Computed values

DFT (PBEsol) run on Mo1 O2 V1 (R-3m) finished: computed bandgap = 0.00 eV
QSGW run on Ca1 Te1 (P63/mmc), 1.5 GPa, relaxed from the NiAs prototype finished: computed bandgap = 3.39 eV [measured: Ca1 Te1 (Fm-3m) at ambient pressure: optical gap 4.1 eV]
MGGAC run on Cu1 Ge1 P1 S1 (R3m) finished: computed bandgap = 0.31 eV
r2SCAN+SOC run on Ga3 Hf2 Rh6 Zr1 (Immm) finished: computed bandgap = 0.00 eV
hybrid DFT (HSE06) run on Sc3 Se1 Te2 (P-3m1), uniaxial [0001] strain of -1.5% finished: computed bandgap = 0.00 eV
optB88-vdW run on As (C2/m) finished: computed bandgap = 0.00 eV [measured: As (grey amorphous): band gap 1.2 eV (300 K)]
M06-2X run on α-Zr2N2S, uniaxial [0001] strain of -2.4% finished: computed bandgap = 4.03 eV [measured: Zr2N2S (P63/mmc): optical gap 2.9 eV (film, nanostructure, 99 nm, ellipsometry)]
hybrid DFT (HSE06) run on Mg2Pb3S3Se2 (R-3m), -1% biaxial strain in the (10-10) plane finished: computed bandgap = 1.00 eV
BLYP run on wurtzite ZnTe finished: computed bandgap = 0.97 eV [measured: ZnTe (P63mc): band gap 2.3 eV (nanostructure, micro-photoluminescence of single nanowires at room temperature)]
hybrid DFT (HSE06) run on N2 Si1 Zn1 (I-42d), +1% (001) biaxial strain, out-of-plane dimension fixed finished: computed bandgap = 4.56 eV
hybrid DFT (HSE06) run on As2 Ba1 (P21/m) finished: computed bandgap = 0.00 eV
hybrid DFT (HSE06) run on Co1 Mo1 (P4/mmm), under biaxial strain of +2% in the (001) plane finished: computed bandgap = 0.00 eV
DFT (PBEsol) run on Ga2 S2 Te1 (Cc), uniaxial [100] strain of +3% finished: computed bandgap = 1.63 eV
r2SCAN+SOC run on Ba2ZrFeO6 (Fm-3m) finished: computed bandgap = 0.00 eV
MN15 run on SrLa2Se4 (Fd-3m) finished: computed bandgap = 4.30 eV
DFT (r2SCAN) run on Au1 Mo1 Pt1 Ta1 (Pmmm) finished: computed bandgap = 0.00 eV
HSEsol run on Rh3 W1 (P63/mmc) finished: computed bandgap = 0.00 eV
HISS run on AgAuTe2 (C2/m) (remark: doubtful: it relaxed to a cell whose proportions differ from the given one's by over 8%) finished: computed bandgap = 0.00 eV
hybrid DFT (HSE06) run on Mg1 P4 (P21/c), at 7.5 gigapascals finished: computed bandgap = 0.90 eV
HSE12s run on ZrRh3B (Pm-3m) finished: computed bandgap = 0.00 eV
MS-PBEl run on Ba1 Ca1 Ir2 N2 (P-4m2) finished: computed bandgap = 0.00 eV
hybrid DFT (HSE06) run on Ge1 Li1 Pd1 Y1 (F-43m) finished: computed bandgap = 0.62 eV
DFT (PBEsol) run on Sc1 Zn3 (P63/mmc), using the TiZn3 cell parameters finished: computed bandgap = 0.00 eV
rVV10 run on Hf1 S2 Se4 Te2 Zr3 (Cm) finished: computed bandgap = 0.00 eV